Simulation summary

We ran DFT (r2SCAN) on the Ta4In2O11(01-12) surface (space group R-3c) and found that its specific surface energy is 0.81 J m-2.
When Pd2HfSc (space group Fm-3m) is calculated with DFT (r2SCAN), the shear modulus G is 34 GPa and the Young's modulus of elasticity is 95 GPa.
When the ZnZr2C(0001) surface (space group P6_3/mmc) is calculated with DFT (r2SCAN), the specific surface energy is 1.50 J m-2.
We ran DFT (r2SCAN) on the (10-11) surface of HfZr2WC4 (space group P63/mmc) and found that its specific surface energy is 2.80 J m-2.
We ran DFT (r2SCAN) on the B20 SnRh(110) surface and found that its work function is 4.64 eV.
We ran DFT (r2SCAN) on the Ac2NPo(001) surface (space group P4/nmm) and found that its specific surface energy is 0.29 J m-2.
We ran DFT (r2SCAN) on GaZnBr3 (space group P2_1/c) and found that its B0 is 8 GPa.
We ran BEEF-vdW on FrRb11O11C12N12Se (space group P1) (compare: mixture) (remark: relaxed again to a volume 11% larger than its try's) and found that its formation energy calculated with the BEEF-vdW functional is -0.982 eV per atom, its Bayesian error estimate for the energy of formation (BEEF-vdW) is 0.112 eV per atom, its spread of ΔE = E − E(competing-phase mixture) is 44 meV per atom and its fraction of the ensemble in which it is lower in energy than the mixture of competing phases is 60 %.
We ran r2SCAN+rVV10 on CuPrS2 (space group P2_1/c) and found that its mean atomic volume is 20.0 Å^3/atom. In the lab, CuPrS2 (P21/c) shows a volume of 20.10 Å³/atom (diffraction).
When Al2CaAs2 (space group P6_3/mmc) is calculated with DFT (r2SCAN), the mean atomic volume is 23.2 Å^3/atom.
We ran DFT (r2SCAN) on CaWO4 (space group I41/a) and found that its D_calc is 6.13 g/cm³, its formation energy with respect to competing phases is -135 meV per atom and its cohesive energy per atom is 6.44 eV per atom. Measurements on it find a density of 6.12 g/cm³ (scheelite, X-ray density).
When Mg3Sc9B12F2 (space group P31m) is calculated with DFT (r2SCAN), the calculated band gap Eg is 0.00 eV.